How well do first-principles methods describe C3H9In (P42/n)?

Lattice constant c
- calculated, rVV10: 6.1 Å
- measured: 6.278 Å (100 K, diffraction)

Volume
- calculated, HSE06+D3(BJ): 9.877 Å³/atom
- calculated, rVV10: 9.895 Å³/atom
- calculated, r2SCAN+D3(BJ): 9.73 Å³/atom
- calculated, PET-OMat-S+D3(BJ) (machine-learned potential): 9.836 Å³/atom
- measured: 10.27 Å³/atom (100 K, diffraction)

Lattice constant a
- calculated, rVV10: 12.99 Å
- measured: 13.045 Å (100 K, diffraction)